TlFeBr4 (thallium iron bromide) [Pnna, no. 52], (001) face, 15.2 Å film
functional: HSE06
remark: not the ground state
magnetic moment: 0.83 μB per atom

BaYb2NiO5 (barium ytterbium nickel oxide), (100) slab, about 7 Å thick
functional: r2SCAN
remark: 4f moments left out
magnetic moment: 0.22 μB per atom

PuSbTe(100) slab [P4/nmm, no. 129], 6.4 Å film
functional: PBEsol
magnetic moment: 1.59 μB per atom

MnFe3Co [Imm2], (110) surface, 6.0 Å film
functional: r2SCAN
magnetic moment: 2.67 μB per atom

NbCo5 [Cmmm], (100) surface, 3.6 Å film
functional: PBEsol
magnetic moment: 0.98 μB per atom

Cr-Fe-Al compound CrFe2Al [F-43m, no. 216]
functional: optPBE-vdW
remark: doubtful
magnetic moment: 0.61 μB per atom
expt.: CrFe2Al (L2_1, Fm-3m): saturation moment per atom 0.417 μB

Fe-Pt-Pd-Ni compound FePtPdNi [R3m, no. 160], (11-20) face, 8.0 Å film
functional: r2SCAN
magnetic moment: 1.20 μB per atom

Co-Pt-Ni compound CoPt3Ni3, (010) slab, about 7 Å thick (on the ordered crystal's own axes), with Pd for the outermost Pt
functional: HSE06
magnetic moment: 0.85 μB per atom

Co-Pd-Ni compound Co2PdNi6 [C2/m, no. 12], (001) face, 14.2 Å film
functional: HSE06
magnetic moment: 1.06 μB per atom

NpOs2Si2 (neptunium osmium silicide) [I4/mmm, no. 139]
functional: LDA
magnetic moment: 0.62 μB per atom

L12 CrPt3 [Pm-3m]
functional: HSE06
magnetic moment: 0.66 μB per atom
expt.: net moment 0.63 μB/atom (from the magnetisation, on an annealed alloy)

Nb2WVS8 (niobium tungsten vanadium sulfide) [Pmm2, no. 25]
functional: rVV10
remark: doubtful
magnetic moment: 0.15 μB per atom

HoOF [R-3m], (0001) surface, 6.3 Å film
functional: PBEsol
magnetic moment: 1.33 μB per atom

Ru-Co-Ni compound RuCoNi2 [R-3m, no. 166], (11-20) face, 6.3 Å film
functional: r2SCAN
magnetic moment: 0.98 μB per atom

Ti-Nb-In compound Ti2Nb2In, (010) slab, about 11 Å thick (on the ordered crystal's own axes), with Ga for the outermost In
functional: PBEsol
magnetic moment: 0.02 μB per atom

Fe-Pt-Ni compound Fe4Pt4Ni [I4/mmm, no. 139], (100) face, 4.0 Å film
functional: HSE06
magnetic moment: 1.88 μB per atom